FeSc3O6 [Cm, #8]; DFT-r2SCAN; V/N 12.3 Å^3/atom
Ba2CuBeO4 [P21]; the learned potential PET-MAD, at its own relaxed structure and not DFT's; MLIP-relaxed volume 16.02 Å^3/atom; formation energy from a machine learning potential at its own optimized geometries -2.306 eV/atom; formation energy with respect to competing phases, with relaxations and energies from the same ML interatomic potential 94 meV/atom
Ba3In2O6 [I4/mmm, #139]; DFT-r2SCAN; density 6.41 g/cm³; formation energy with respect to competing phases -16 meV/atom; crystal binding energy relative to isolated atoms 4.95 eV/atom
3R-CuAlO2; DFT-r2SCAN; density 5.14 g/cm³; formation energy with respect to competing phases -29 meV/atom; crystal binding energy relative to isolated atoms 5.58 eV/atom [expt.: density 5.104 g/cm³ (rhombohedral, X-ray)]
LaCrS3 [Pnma], double counting: following, kelvin: 600; PBEsol+DMFT at 600 K, paramagnetic; theoretical energy gap of the paramagnetic state from dynamical mean-field theory 0.8 eV; largest PM-state long-lived site magnetic moment along one axis calculated with DMFT 3.1 μB; maximum DMFT instantaneous local moment √⟨m_z²⟩ 3.34 μB
In2Cr2O7 [I-4, #82]; r²SCAN+U; formation enthalpy -1.93 eV/atom
SrNi5SnP2 [Cmcm, #63]; DFT-r2SCAN; magnetic moment per atom 0.00 μ_B/atom
LiMg4B3N6 [Im-3m, #229]; DFT-HSE06; theoretical minimum vertical gap between the valence and conduction bands 2.40 eV
NaAgBa2O4 [P4/mmm, #123]; DFT-r2SCAN; formation enthalpy -1.87 eV/atom
BaTeO3 [P21/m, #11]; DFT-r2SCAN; magnetic moment per atom 0.00 μ_B/atom
CsPbBiBr6 [P21], gap: HSE06, wavelength: 589, thickness: 500; an independent-particle absorption spectrum (r²SCAN+rVV10, shifted to HSE06's gap); theoretical blueshift of the optical absorption onset from the electronic band gap 0.09 eV; polarization anisotropy of the absorption onset 0.11 eV; absorption coefficient at 589 nm 0.00 per μm; photovoltaic efficiency limit for an absorber thickness of 500 nm 0.1 %; real part of the complex refractive index at 589 nm 2.25; Δn(589 nm) 0.038
Cs3FeCl2F4 [P4/mmm, #123]; r²SCAN+U+rVV10; formation enthalpy -2.63 eV/atom
CsIOCl2 [Pba2, #32]; r²SCAN+rVV10; formation enthalpy -1.02 eV/atom
VOF2 [P4/nmm, #129]; r²SCAN+U; V/N 13.8 Å^3/atom
Cu4NiTiSe4 [I-4, #82]; r²SCAN+rVV10; V/N 17.6 Å^3/atom
Ca4GaGe [P4/mmm]; DFT-r2SCAN; V/N 31.8 Å^3/atom
Cd2Re6O3N9 [R3, #146]; DFT-r2SCAN; magnetic moment per atom 0.00 μ_B/atom
9R-BaMnO3; r²SCAN+U; max. atomic moment 2.57 μB; magnetization 0.00 T; FM stabilisation energy against the most favourable competing order -64 meV per magnetic atom [expt.: BaMnO3 (hexagonal, P63/mmc): ordered moment 3 μB (for Mn, 1.8 K)]
ScGa5(BO3)6 [P-1, #2]; G0W0 with the Bethe-Salpeter equation (from r²SCAN); theoretical G0W0+BSE optical gap 6.69 eV; theoretical exciton binding energy included in the optical gap 0.63 eV
Mn3Fe3BP2 [P-62m, #189]; DFT-r2SCAN; max. atomic moment 2.95 μB; magnetization 1.72 T; spin polarization ratio at the Fermi energy (absolute value) 48 %; FM stabilisation energy against the most favourable competing order 35.7 meV per magnetic atom
thiospinel Co2FeS4, spin polarization neglected; DFT-PBE; formation enthalpy -0.42 eV/atom
Ba2FeO4 [Cmce, #64]; r²SCAN+U; formation enthalpy -2.44 eV/atom
SrAgSb [P63/mmc, #194]; DFT-r2SCAN; density 6.14 g/cm³; formation energy with respect to competing phases -99 meV/atom; crystal binding energy relative to isolated atoms 3.28 eV/atom
YB2C2 [P4/mbm, #127], compare: mixture; RPBE; DFT-RPBE band gap energy Eg 0.00 eV [expt.: band gap 0 eV (a metal, no gap)]
CsICl2 [R-3m, #166]; DFT-r2SCAN; r2SCAN high-frequency relative permittivity 3.36
GdYB4C4 [I422, #97]; DFT-r2SCAN; density 5.41 g/cm³; formation energy with respect to competing phases 12 meV/atom; crystal binding energy relative to isolated atoms 6.85 eV/atom; electronic density of states at the Fermi level N(EF) 0.15 per eV per atom
Na2CaBi2O5 [P1, #1]; r²SCAN+rVV10; formation enthalpy -1.85 eV/atom
NaGaH4 [Cmcm]; DFT-PBE; V/N 13.6 Å^3/atom [expt.: volume 13.32 Å³/atom (diffraction)]
KGaSiO4 [P63, #173]; DFT-PBE; density 3.09 g/cm³; formation energy with respect to competing phases -61 meV/atom; crystal binding energy relative to isolated atoms 5.26 eV/atom
TiMnSn4 [P6222]; DFT-r2SCAN; magnetic moment per atom 0.50 μ_B/atom
KNa2PO4 [I-42m]; DFT-r2SCAN; theoretical minimum vertical gap between the valence and conduction bands 5.28 eV
Na3MnO4 [Pmn21]; DFT-PBE; density 2.57 g/cm³; formation energy with respect to competing phases -98 meV/atom; crystal binding energy relative to isolated atoms 4.16 eV/atom